Calculated properties

We ran RPBE on zirconium cadmium oxide (Zr₃Cd₃O) (space group Fd-3m, #227) (compare: mixture) and found that its volume calculated with the RPBE functional is 19.28 Å3/atom and its RPBE formation energy is -0.711 eV per atom.
When the La-Rh-In compound La₂Rh₂In (space group C2/c, #15) (compare: mixture) is calculated with RPBE, the volume calculated with the RPBE functional is 24.61 Å3/atom and the RPBE formation energy is -0.708 eV per atom.
When BaCuBi (space group P63/mmc) (compare: mixture) is calculated with RPBE, the volume calculated with the RPBE functional is 32.89 Å3/atom and the RPBE formation energy is -0.564 eV per atom. Experimentally, it has a volume of 30.43 Å³/atom (diffraction).